DFT results

## ordered ZnIn0.5Al1.5O4 (Cm)
GGA-PBEsol results
energy of formation: -2.35 eV/atom

## ordered In0.5Ga1.5O3 (Cm), +0.8% uniaxial deformation along [001]
GGA-PBE results
lattice constant a: 12.76 Å
lattice constant b: 3.177 Å
lattice constant c: 6.058 Å
density: 5.835 g/cm³
mean distance to the nearest neighbour: 1.913 Å
shortest distance from O to its first shell of neighbours: 1.847 Å

## PtS2 (platinum disulfide) (P-3m1), (0001) biaxial strain, ε = +1.6%
DFT-LDA results
volume: 16.6 Å³/atom
lab value: unstrained PtS2 (P-3m1): volume 18.26 Å³/atom (diffraction)

## YMoPt2 (Amm2)
GGA-PBEsol results
energy of formation: -0.45 eV/atom